K3(B12H12)I (R-3m): calculated and measured properties

Volume
- calculated, r2SCAN: 11.99 Å³/atom
- lab: 12.19 Å³/atom (diffraction)